Calculated properties

Calculations on RuRh3Sn8 intermetallic (P422) with HSE06 hybrid DFT (remark: doubtful) yield an energy of mixing from RuSn2 and RhSn2 in the I4/mcm structure of -8.958 meV/atom. With DFT-LDA, we obtain for discandium carbide (P-3m1) a density of states within about 0.2 eV of the Fermi level of 0.936 states/eV per atom and a mean Fermi velocity of 2.093 10⁵ m/s. Calculations on strontium disulfide (I4/mcm) (P = 3 GPa) with HSE06+BSE yield a refractive index at 589 nm with excitons of 2.491. With RPA@r2SCAN, we obtain for AgIn2 intermetallic (R-3m) (remark: doubtful: it includes the strain energy of another functional's geometry) a formation energy of 0.06 eV per atom. With DFT (PBEsol), we obtain for AgAl4 intermetallic (R-3m) (uniaxially strained by +1% along [11-20]) an energy relative to the unstrained cell of 0.644 meV/atom and a uniaxial stress, positive in tension of 1.298 GPa. Calculations on the scandium indium nitride Sc2InN3 (I4/mmm) (under biaxial strain of +0.75% in the (001) plane) with DFT-LDA yield an energy relative to the unstrained cell of 1.462 meV/atom and a mean in-plane stress, positive in tension of 3.091 GPa. With r2SCAN meta-GGA, we obtain for wurtzite cadmium telluride (P63mc) a volume of 35.3 Å³ per atom. Measurements on CdTe (F-43m) find a volume of 34.01 Å³/atom (diffraction). Calculations on TiAu3In2 intermetallic (P4/mmm) with TM yield a density of states within about 0.2 eV of the Fermi level of 0.410 states/eV per atom, a spin polarisation near the Fermi level of 16.37 % and a largest spin moment on one atom of 0.655 μB. Calculations on the yttrium titanium phosphide YTiP2 (R-3m) with DFT (PBEsol) yield an elastic constant C13 of 84.08 GPa, an elastic constant C33 of 185.5 GPa, an elastic constant C44 of 98.80 GPa, a Drude plasma energy (mean over directions) of 4.236 eV, a Drude plasma energy (in the basal plane) of 4.046 eV and a Drude plasma energy (along c) of 4.592 eV. Calculations on Cd2Ge2BiAs3 (C2) with PET-MAD-S 1.6 (machine-learned potential) yield a shear modulus (Hill average) of 24.30 GPa, a Young's modulus (Hill average) of 63.42 GPa, a Poisson's ratio (Hill average) of 0.305, a longitudinal speed of sound in a polycrystal of 3.763 km/s, a transverse speed of sound in a polycrystal of 1.994 km/s and an elastic Debye temperature of 220.3 K. Calculations on tantala (Cmmm) ([001], [100] shear strain component = +3%) with DFT (PBEsol) (remark: doubtful: two programs disagree under PBEsol) yield a static dielectric constant of 130.4. As measured, unstrained Ta2O5 (phase not stated) has a static permittivity of 25 (298 K, approximate). Calculations on Ga2MgTe2Se2 (C2) with DFT (PBEsol) yield a mean distance from Te to its 3 nearest neighbours of 2.677 Å and a mean distance from Se to its 3 nearest neighbours of 2.492 Å. With HSE06 hybrid DFT, we obtain for Al4N3P (Pm) (+3% biaxial strain in the (001) plane) a lattice constant a of 5.445 Å, a lattice constant b of 3.372 Å, a lattice constant c of 5.637 Å, a density of 2.903 g/cm³, a mean distance to the nearest neighbour of 1.967 Å and a shortest distance from Al to its first shell of neighbours of 1.866 Å. With LDA (VWN), we obtain for Hf2ZrTiN4 (P-6m2) a calculated band gap of 0.00 eV. With DFT (PBEsol), we obtain for the lead tin sulfide Pb2SnS3 (P-3m1) a shear modulus (Hill average) of 33.36 GPa, a Young's modulus (Hill average) of 84.42 GPa, an elastic constant C11 of 102.2 GPa, an elastic constant C12 of 30.77 GPa, an elastic constant C13 of 46.70 GPa and an elastic constant C33 of 86.56 GPa. With r2SCAN meta-GGA, we obtain for Al2Ga2BAs5 (R3m) a lowest optical phonon at the zone centre (negative if imaginary) of 47.96 cm⁻¹, a mean lattice thermal conductivity at 300 K of 17.39 W/(m K), a lattice thermal conductivity across the c axis at 300 K of 19.32 W/(m K) and a mean lattice thermal conductivity at 300 K with a single isotope of each element of 17.61 W/(m K).